Benchmark for FeAsO4 (Imma)

Volume: calculated: r2SCAN+U 13.34 Å³/atom | experiment: 13.14 Å³/atom (293 K, diffraction)